{"compound": "orthorhombic Cr₄OTe₃Cl₄", "space_group": "Pmm2, orthorhombic", "method": "rev-vdW-DF2", "density [g/cm³]": 4.612, "mean distance to the nearest neighbour [Å]": 2.375, "lattice constant a [Å]": 3.362, "lattice constant b [Å]": 5.449, "lattice constant c [Å]": 14.71, "mean distance from the Te site to its 4 nearest neighbours [Å]": 2.732}
{"compound": "monoclinic Zn₂Mg₅O₇", "space_group": "C2/m, monoclinic", "system": "+3% uniaxial strain parallel to [010]", "method": "MACE-MPA-0+D3(BJ) (machine-learned potential)", "volume [Å³/atom]": 9.6}
{"compound": "stishovite (SiO2)", "space_group": "P42/mnm", "method": "PBE+D3(BJ)", "remark": "doubtful: it includes the strain energy of another functional's geometry", "energy relative to the C2221 structure [meV/atom]": 58.64}
{"compound": "IrRuGeSi", "space_group": "Pmn21", "method": "PET-OMat-S (machine-learned potential)", "formation energy [eV/atom]": -0.44}
{"compound": "cubic ZrN", "method": "optB88-vdW", "volume [Å³/atom]": 12.2, "lab value": "volume = 11.99 Å³/atom (diffraction)"}
{"compound": "orthorhombic TiZrSrBaO₆", "space_group": "Pmmm, orthorhombic", "method": "RPBE", "remark": "doubtful: it includes the strain energy of another functional's geometry", "formation energy [eV/atom]": -2.98}
{"compound": "tetragonal AlGaPt₆", "space_group": "P4/mmm, tetragonal", "system": "under 1.5 GPa", "method": "PW91", "density of states within about 0.2 eV of the Fermi level [states/eV per atom]": 0.642}
{"compound": "tetragonal TiHfPb₂O₆", "space_group": "P4/mmm, tetragonal", "method": "GGA-PBE", "volume [Å³/atom]": 13.5}
{"compound": "tetragonal InS", "space_group": "I4/mcm, tetragonal", "system": "-2.25% uniaxial strain parallel to [110]", "method": "revPBE+D3", "volume [Å³/atom]": 25.9, "lab value": "unstrained InS (Pnnm): volume = 23.29 Å³/atom (diffraction)"}
{"compound": "orthorhombic Al₃InN₄", "space_group": "Pmn2₁, orthorhombic", "method": "GGA-PBEsol", "volume [Å³/atom]": 11.6}
{"compound": "monoclinic Al₆CuNi₄Pt", "space_group": "Pm, monoclinic", "method": "GGA-PBEsol", "density of states within about 0.4 eV of the Fermi level [states/eV per atom]": 0.325}
{"compound": "orthorhombic WSnO₅", "space_group": "Pmc2₁, orthorhombic", "method": "GGA-PBEsol", "remark": "without LO-TO splitting", "highest zone-center phonon frequency [cm-1]": 1017}
{"compound": "Ni6Li6Zn2SnGe", "space_group": "Fmm2", "method": "GGA-PBE", "volume [Å³/atom]": 12.6}
{"compound": "trigonal Sn₃Si₅C₄Ge₄", "space_group": "P3m1, trigonal", "method": "PET-OMAD-S (machine-learned potential)", "lowest optical phonon at the zone centre (negative if imaginary) [cm⁻¹]": 34.16}
{"compound": "trigonal ZnMgO₂", "space_group": "P3m1, trigonal", "method": "rigid-ion Morse (force field)", "volume [Å³/atom]": 11.9}
{"compound": "orthorhombic BC₂P", "space_group": "Pmm2, orthorhombic", "method": "SevenNet-l3i5 (machine-learned potential)", "remark": "doubtful: it relaxed to a cell whose proportions differ from the given one's by over 8%", "elastic Debye temperature [K]": 1123}
{"compound": "InGaSb2", "space_group": "P3m1", "system": "+2% biaxial strain in the (0001) plane", "method": "GGA-PBEsol", "volume [Å³/atom]": 32.3}
{"compound": "SnBiSbTe4", "system": "sheet", "method": "GGA-PBEsol", "remark": "doubtful", "ionization energy [eV]": 5.12}
{"compound": "Hf₄Se₃S₅", "system": "two-dimensional structure, biaxial strain ε∥ = +1.2%", "method": "GGA-PBEsol", "electron affinity [eV]": 5.19}
{"compound": "β-Si₃N₄", "space_group": "P6₃/m, hexagonal", "system": "under biaxial strain of +1.2% in the (0001) plane", "method": "GGA-PBEsol", "energy relative to the unstrained cell [meV/atom]": 5.084, "mean in-plane stress, positive in tension [GPa]": 6.437}
{"compound": "tetragonal In₂KCAs", "space_group": "P4mm, tetragonal", "method": "GGA-PBE", "volume [Å³/atom]": 27.2}
{"compound": "HfSSe", "system": "two-dimensional structure", "method": "r²SCAN", "calculated band gap [eV]": 0.88}
{"compound": "monoclinic TiWTe₄", "space_group": "Cm, monoclinic", "method": "rev-vdW-DF2", "mean distance from the Ti site to its 6 nearest neighbours [Å]": 2.777}
{"compound": "Na2BiSbO4", "space_group": "P1", "method": "GGA-PBE", "density [g/cm³]": 5.642, "mean distance to the nearest neighbour [Å]": 2.136, "lattice constant a [Å]": 6.031, "lattice constant b [Å]": 7.525, "lattice constant c [Å]": 9.445}